{"compound": "CeCu2In", "space_group": "Fm-3m", "method": "r²SCAN", "volume dependence of the magnetic moment, ∂ln m/∂ln V": 1.52, "bulk modulus of elasticity [GPa]": 79.8, "observed": "bulk modulus = 97 GPa (295 K, powder X-ray diffraction under pressure)"}
{"compound": "Ti2CrFeIr2Al2", "space_group": "P-4m2", "method": "r²SCAN", "volume dependence of the magnetic moment, ∂ln m/∂ln V": 1.91, "bulk modulus of elasticity [GPa]": 184}
{"compound": "Ni4Pt5", "space_group": "P1", "method": "r²SCAN", "volume dependence of the magnetic moment, ∂ln m/∂ln V": 0.71, "bulk modulus of elasticity [GPa]": 221}
{"compound": "Ti9In2Ga", "space_group": "P4/mmm", "method": "r²SCAN", "volume dependence of the magnetic moment, ∂ln m/∂ln V": 0.93, "bulk modulus of elasticity [GPa]": 101}